{"compound": "α-trisilicon tetranitride", "space_group": "#159", "system": "neutral nitrogen vacancy (site 4 of 4), supercell of 28 atoms", "method": "PBEsol", "net μ_spin per cell [Bohr magnetons]": 1, "maximum site-projected spin moment [Bohr magnetons]": 0.112}
{"compound": "beta-Ga2O3", "space_group": "C2/m", "system": "(100) surface, 12.1 Å film", "measured": "bulk Ga2O3 (β, C2/m): optical gap 4.7 eV (single crystal, (100) face, UV transmission)", "method": "HSE06@PBE", "computed energy gap [eV]": 3.65}
{"compound": "FePt2Ni", "space_group": "R3m", "method": "PBE", "net spin moment [μ_B/atom]": 0.99}
{"compound": "Co2HfSi2", "space_group": "I4/mmm", "system": "(100) surface, 7.4 Å film", "method": "PBE", "remark": "doubtful: it includes the strain energy of another functional's geometry", "γ_surf [J/m2]": 2.61}
{"compound": "TaSc₂LuO₇", "space_group": "#20", "method": "WC", "remark": "doubtful", "directionally averaged hole effective mass (harmonic mean) [m0]": 1.681}
{"compound": "In₂AgNa₃", "space_group": "#227", "system": "zinc at the silver position, 1-in-4 replacement", "method": "optB88-vdW", "remark": "doubtful: it includes the strain energy of another functional's geometry", "substitution energy E_sub [eV]": 0.22}
{"compound": "Al₄GeO₈", "space_group": "#12", "system": "(001) face, film 22.7 angstroms in thickness", "method": "PBEsol", "CBM depth below vacuum [eV]": 4.62}
{"compound": "LaLuO3", "space_group": "P3m1", "system": "(11-20) surface, 7.5 Å film", "measured": "LaLuO3 (Pnma): optical gap 5.6 eV (at an unstated temperature, on a single crystal)", "method": "PBEsol", "computed direct band gap [eV]": 3.051}
{"compound": "Si2GeSn", "space_group": "P-6m2", "system": "neutral Sn vacancy, 32-atom cell", "method": "PBEsol", "electronic density of states near the Fermi level (within about 0.4 eV) [states/eV per atom]": 0.231}
{"compound": "WMoS4", "system": "neutral S vacancy (next to 2 Mo and 1 W) in a sheet, 36-atom cell", "method": "PBE", "computed maximum gap around the Fermi energy [eV]": 1.068, "computed ε(lowest unoccupied) − ε(highest occupied) [eV]": 1.068}
{"compound": "BiSbSe₃", "space_group": "#62", "system": "(100) face, film 5.8 angstroms in thickness", "method": "PBEsol", "γ_surf [J/m2]": 0.12}
{"compound": "Cs₄BrCl₃", "space_group": "#229", "method": "PBEsol", "bulk modulus B_0 [GPa]": 18}
{"compound": "VTaZrSi₆", "space_group": "#3", "method": "MACE-MPA-0 (machine-learned potential)", "atomic volume [Å³/atom]": 14.5}
{"compound": "Mg2CdZnO4", "space_group": "P3m1", "method": "PBE+D3(BJ)", "remark": "doubtful: it includes the strain energy of another functional's geometry", "formation energy per atom [eV per atom]": -1.94}
{"compound": "Al₂CuMg", "space_group": "#63", "system": "(001) face, film 14.1 angstroms in thickness", "method": "BLYP", "computed energy gap [eV]": 0.00}
{"compound": "NiAs-type platinum monobismuthide", "method": "PBEsol", "electronic density of states near the Fermi level (within about 0.4 eV) [states/eV per atom]": 0.469}
{"compound": "Ta₃CN₂", "space_group": "#38", "system": "(010) face, film 13.5 angstroms in thickness", "method": "PBEsol", "electronic density of states near the Fermi level (within about 0.2 eV) [states/eV per atom]": 0.387}
{"compound": "Zn₂Li₂AsP", "space_group": "#115", "method": "r²SCAN", "maximum zone-centre vibrational frequency of the computational cell [cm^-1]": 403.0, "ΔH_mix relative to LiZnP (F4̄3m) and LiZnAs (F4̄3m) [meV/atom]": 4.713}
{"compound": "InGa2P3", "space_group": "P3m1", "system": "Mg substituting for Ga (site 1 of 2), 1 in 8", "method": "PBEsol", "unit cell dimension a [Å]": 3.955, "c lattice constant [Å]": 9.786, "mean dopant–neighbour distance over the 4 closest atoms [Å]": 2.478, "relative change in volume per atom [%]": 1.261}
{"compound": "Al₂PAs", "space_group": "#156", "system": "(112̄0) face, film 5.9 angstroms in thickness", "method": "HSE06@PBE", "CBM depth below vacuum [eV]": 4.20}
{"compound": "TeSeO6", "space_group": "P21/c", "method": "MACE-MPA-0+D3(BJ) (machine-learned potential)", "formation energy per atom [eV per atom]": -0.69}
{"compound": "Bi₂Sb₂S₃Te₃", "space_group": "#12", "system": "nanosheet, 1 ML", "method": "optB88-vdW", "cleavage energy [J/m2]": 0.34}
{"compound": "ScSbS₃", "system": "lead at the scandium position in a sheet, 14.3% Pb-doped", "method": "PBEsol", "maximum site-projected spin moment [Bohr magnetons]": 0.122}
{"compound": "Ga₂SbAs", "space_group": "#99", "system": "nanosheet, 2-layer-thick film", "method": "LDA", "remark": "doubtful", "work function Φ [eV]": 5.16}
{"compound": "rubidium graphite", "space_group": "#191", "system": "(101̄0) face, film 12.8 angstroms in thickness", "method": "LDA", "work function Φ [eV]": 3.33}
{"compound": "orthorhombic barium dibromide", "space_group": "#62", "measured": "a = 8.276, b = 4.956, c = 9.919 Å (quoted from Brackett et al., on the paper's own axes)", "method": "r²SCAN", "unit cell dimension a [Å]": 8.318, "cell parameter along the b axis [Å]": 4.988, "c lattice constant [Å]": 9.980}
{"compound": "NaKTe", "space_group": "#62", "system": "(001) face, film 18.7 angstroms in thickness", "method": "PBE", "mean nearest-neighbour distance [Å]": 3.232, "film thickness t from the outermost nuclear positions [Å]": 17.39, "shortest interatomic distance [Å]": 3.016}
{"compound": "mercury(II) telluride", "system": "slab model of the (110) surface, thickness: approx. 7 Å", "method": "PBEsol", "CBM depth below vacuum [eV]": 4.32}
{"compound": "yttrium orthoniobate", "space_group": "#13", "measured": "YNbO4 (C2/c): band gap 4.1 eV", "method": "BLYP", "computed energy gap [eV]": 3.45}
{"compound": "FeLa₂ScO₆", "space_group": "#148", "method": "PBE", "remark": "not the ground state", "maximum site-projected spin moment [Bohr magnetons]": 1.969}
{"compound": "AlGaO₃", "space_group": "#148", "system": "(112̄0) face, film 4.9 angstroms in thickness", "method": "PW91", "ionization energy [eV]": 6.87}
{"compound": "Sn₃HfO₈", "space_group": "#12", "system": "fluorine at the oxygen position (site 3 of 3), 1-in-16 replacement", "method": "SevenNet-0+D3(BJ) (machine-learned potential)", "substitution energy E_sub [eV]": 0.48}